Calculated properties

When KMgP in P4/nmm is calculated with HSEsol, the net spin moment is 0.00 μ_B/atom.

When Na2GeN2 in P-4m2 is calculated with HSEsol, the theoretical smallest direct gap is 1.84 eV, the calculated density is 4.21 g cm⁻³ and the ΔE vs. competing phases is 255 meV per atom.

When LaRuSi in P4/nmm (compare: unasked) is calculated with DFT (PBEsol), the GGA-PBEsol atomic volume is 20.78 Å^3/atom and the PBEsol formation enthalpy ΔHf at 0 K is -0.798 eV atom⁻¹. Measurements on it find a volume of 20.92 Å³/atom (diffraction).

When Al1 Cu1 Se4 Zn2 in I-4, No. 82 is calculated with DFT (r2SCAN), the theoretical energy gap is 1.44 eV.